Calculated properties

At the PBEsol level, orthorhombic PtIrGe2 (space group Pmc2_1) shows a density of states within about 0.2 eV of the Fermi level of 0.158 states/eV per atom.

According to PBE, monoclinic ordered Zr0.25Ti0.75N (space group C2/m) (uniaxially strained by -0.75% along [001]) has a density of states within about 0.2 eV of the Fermi level of 0.422 states/eV per atom, an energy relative to the unstrained cell of 0.683 meV/atom and a uniaxial stress, positive in tension of -2.738 GPa.

At the r2SCAN level, orthorhombic Sr2GaMnO5F (space group Pmmm) (shear strain of +3% between the [100] and [001] directions) (remark: not the ground state; doubtful) shows a density of states within about 0.2 eV of the Fermi level of 0.041 states/eV per atom and a spin polarisation near the Fermi level of -13.52 %.

At the PBE level, B2 HfCo (space group Pm-3m) (remark: doubtful) shows a density of states within about 0.2 eV of the Fermi level of 0.674 states/eV per atom and a spin polarisation near the Fermi level of 23.90 %.

According to r2SCAN, tetragonal ordered Ni3Ga0.5Al0.5 (space group P4/mmm) (at 1.5 GPa) has a density of states within about 0.2 eV of the Fermi level of 0.575 states/eV per atom, a spin polarisation near the Fermi level of -62.20 % and a largest spin moment on one atom of 0.337 μB.

According to PBEsol, tetrataenite (FeNi) (uniaxially strained by -3% along [110], zero transverse strain) has a density of states within about 0.2 eV of the Fermi level of 0.633 states/eV per atom, a mean Fermi velocity of 4.465 10⁵ m/s, a spin polarisation near the Fermi level of -18.13 %, a largest spin moment on one atom of 2.438 μB, an energy relative to the unstrained cell of 8.076 meV/atom and a uniaxial stress, positive in tension of -8.585 GPa. Measurements on unstrained FeNi (alloy, Fm-3m) find an ordered moment of 2.6 μB (for Fe, neutron diffuse scattering).

At the PBE level, YCo5 (space group P6/mmm) (+1.5% biaxial strain in the (0001) plane) shows a density of states within about 0.2 eV of the Fermi level of 1.552 states/eV per atom, a spin polarisation near the Fermi level of -78.14 % and a largest spin moment on one atom of 1.546 μB. Experiment gives unstrained YCo5 (CaCu5 type, P6/mmm) an ordered moment of 1.77 μB (for Co, 2c site, neutron diffraction).

At the r2SCAN level, WP (space group F-43m) shows a density of states within about 0.2 eV of the Fermi level of 1.285 states/eV per atom, a mean Fermi velocity of 3.779 10⁵ m/s and an energy relative to the WC type structure of 975.8 meV/atom.

At the r2SCAN level, cubic Hg2O (space group Pn-3m) (remark: doubtful) shows a density of states within about 0.2 eV of the Fermi level of 0.263 states/eV per atom.

At the PBE level, orthorhombic FeNiCl4 (space group Cmmm) shows a density of states within about 0.2 eV of the Fermi level of 0.776 states/eV per atom, a spin polarisation near the Fermi level of -53.29 % and a largest spin moment on one atom of 3.409 μB.

At the PBE level, orthorhombic CuGe3Te4 (space group Cmmm) shows a density of states within about 0.2 eV of the Fermi level of 0.425 states/eV per atom.

At the LDA level, rhombohedral MoNiSi4 (space group R-3m) (at 2.5 GPa) (remark: doubtful) shows a density of states within about 0.2 eV of the Fermi level of 0.254 states/eV per atom.

At the PBE level, Mo6NiRh (space group Pm-3) shows a density of states within about 0.2 eV of the Fermi level of 1.246 states/eV per atom.

At the LDA level, ZrAgZnC2 (space group I-4m2) shows a density of states within about 0.2 eV of the Fermi level of 0.445 states/eV per atom.

At the LDA level, Ni4Si3Ge (space group Pm) (-2.25% biaxial strain in the (010) plane) shows a density of states within about 0.2 eV of the Fermi level of 0.264 states/eV per atom.

According to r2SCAN, a freestanding sheet of TaS2 (biaxial in-plane strain ε = -0.8%) has a density of states within about 0.2 eV of the Fermi level of 0.721 states/eV per atom, an energy relative to the unstrained cell of 2.504 meV/atom and a mean in-plane stress, positive in tension of -1.400 N/m.